First-principles data

- ordered Cs$_{0.6}$Rb$_{0.4}$Br$_{0.4}$I$_{0.6}$ (I4/mmm), +2.4% uniaxial strain along [001]: HSE06+D3(BJ) calculated E$_{gap}$ 4.74 eV
- TlGaPAs (Pmm2): MACE-MPA-0 (machine-learned potential) formation enthalpy -0.08 eV/atom
- NiIr (R-3m): DFT-PBEsol density ρ 16.73 g/cm3, average nearest-neighbor distance 2.561 Å, cell length a 2.644 Å, c-axis lattice parameter 12.34 Å, avg. NN distance at the Ir site (12 neighbors) 2.603 Å
- cesium bismuthide (Fm$\bar{3}$m), at 2 GPa: DFT (LDA) G$_{VRH}$ 8.32 GPa, isotropic Young's modulus in the Voigt–Reuss–Hill (VRH) scheme 22.24 GPa, stiffness matrix element C11 25.73 GPa, stiffness matrix element C12 21.25 GPa, stiffness matrix element C44 18.34 GPa
- ordered MoSe$_{0.25}$Te$_{1.75}$ (Pm): rev-vdW-DF2 cell length a 6.067 Å, b 3.505 Å, c-axis lattice parameter 13.98 Å, density ρ 7.574 g/cm3, average nearest-neighbor distance 2.684 Å, conventional unit cell angle β 90.04 °
- ordered HgS$_{0.5}$Se$_{0.25}$Te$_{0.25}$ (Pmmm): DFT-PBEsol volume per atom 22.9 Å^3/atom
- Ag$_{2}$NiSn (F$\bar{4}$3m), -0.5% uniaxial strain along [001]: PET-MAD-S 1.6 (machine-learned potential) volume per atom 16.4 Å^3/atom
- Rb$_{2}$FBr (P4/mbm), -1% uniaxial strain along [100]: DFT-PBE total energy per atom referenced to zero strain 0.257 meV per atom, uniaxial stress (tension positive) -0.245 GPa
- GeSi2 (I-4m2), -1% biaxial strain in the (001) plane: DFT-PBEsol cell length a 3.864 Å, c-axis lattice parameter 16.66 Å, density ρ 3.438 g/cm3, average nearest-neighbor distance 2.373 Å, d$_{min}$(Si–first shell) 2.356 Å, distance from Si to its farthest first-shell neighbor 2.393 Å
- SrSi2 (P6/mmm): DFT-PBEsol (remark: without LO-TO splitting) top zone-centre optical mode 417 cm^-1
- hcp hafnium: DFT-PBE volume per atom 22.6 Å^3/atom; vs observed: volume 22.35 Å³/atom (diffraction)
- NbMo$_{3}$N$_{4}$ (P2/m), on the lattice of HfMo3N4: WC D(E) averaged from about 0.2 eV below to about 0.2 eV above E$_{F}$ 0.488 states/eV per atom
- Ni2PtPd (Pmmm): EAM (force field) G$_{VRH}$ 56.04 GPa, isotropic Young's modulus in the Voigt–Reuss–Hill (VRH) scheme 153.6 GPa, Hill-averaged Poisson ratio 0.370, longitudinal acoustic velocity (polycrystalline average) 4.466 km/s, transverse sound velocity v$_{t}$ of the polycrystalline aggregate 2.029 km/s, θ$_{D}$ from elastic constants 291.3 K
- Sr$_{3}$HfTi$_{2}$O$_{9}$ (Cmmm), +2% biaxial strain in the (001) plane: DFT-PBE calculated E$_{gap}$ 2.14 eV
- Sn3S2Se (P-3m1): DFT-PBEsol density ρ 5.630 g/cm3, average nearest-neighbor distance 2.893 Å, cell length a 4.111 Å, c-axis lattice parameter 10.06 Å, avg. NN distance at the Sn site (6 neighbors) 2.906 Å
- Cs$_{4}$AsF (R$\bar{3}$m): PBE+D3(BJ) (remark: doubtful: the gap is so narrow that the bands may be inverted) electron effective mass 0.19 m_0
- Y$_{3}$TiO$_{6}$ (P$\bar{6}$2m): WC (remark: doubtful: it includes the strain energy of another functional's geometry) formation enthalpy -3.24 eV/atom
- ordered Cd$_{0.5}$Zn$_{0.5}$O (P3m1): PET-OMAD-S (machine-learned potential) volume per atom 13.8 Å^3/atom
- NbAl$_{2}$ (Fm$\bar{3}$m): PET-OMat-S (machine-learned potential) (remark: without LO-TO splitting) top zone-centre optical mode 278 cm^-1
- VN (P63/mmc), -1% biaxial strain in the (0001) plane: GFN1-xTB (tight binding) total energy per atom referenced to zero strain 0.280 meV per atom, average of the two in-plane principal stresses (tension taken as positive) -3.422 GPa
- AuScSTe (R3m): PET-OMAD-S (machine-learned potential) wavenumber of the lowest-lying optical phonon at the Brillouin zone centre (negative if imaginary) 20.45 cm^-1
- Ge$_{5}$Si (Imm2), -2% uniaxial strain along [100]: Tersoff (force field) wavenumber of the lowest-lying optical phonon at the Brillouin zone centre (negative if imaginary) 135.4 cm^-1
- SnGeSiS6 (Cc): PBE0@PBE calculated direct band gap 3.552 eV
- Y$_{2}$InN$_{3}$ (Immm): PET-MAD-S 1.6 (machine-learned potential) formation enthalpy -1.33 eV/atom